Simulation summary

DFT-r2SCAN run on Hf2TiC3 [P-3m1], neutral C vacancy finished: vacancy-induced change in total magnetic moment = 0.00 μB
a search for surface states (r²SCAN+rVV10) run on sulvanite-type copper vanadium telluride [P4̄3m] finished: calculated extent of unoccupied surface states into the band gap = 0.15 eV, calculated in-gap extent of occupied surface states above the bulk VBM = 0.00 eV, calculated portion of the bandgap spanned by surface states = 0.15 eV
DFT-r2SCAN run on Fe₂Ge₃O₈ [C2/m], (100) surface finished: surface energy σ = 0.6 J/m²
DFT-HSE06 run on ZrOS [P213] finished: calculated band-gap energy = 3.5 eV
r²SCAN+rVV10 run on lizardite (Mg₃Si₂O₅(OH)₄) [P31m] finished: mean atomic volume = 10 Å³/atom [measured: volume 9.94 Å³/atom (diffraction)]
DFT-r2SCAN run on Ni₃B (trinickel boride) [Pnma], interstitial O atom finished: Eb of one added O atom = -0.39 eV, V(host + one O atom) − V(host) = 8.6 Å^3, change in total magnetic moment of the cell on adding one O atom = 0.00 μB
RPBE run on Nb₄VS₈ [P6₃/mmc], (0001) surface finished: DFT-RPBE adsorption energy E_ads of O = -1.56 eV, RPBE adsorption energy of CO = -1.43 eV, ΔE_O* − ΔE_CO* from RPBE = -0.13 eV
DFT-r2SCAN run on Hf₅ZrN₅ [C2/m] finished: B0 = 247 GPa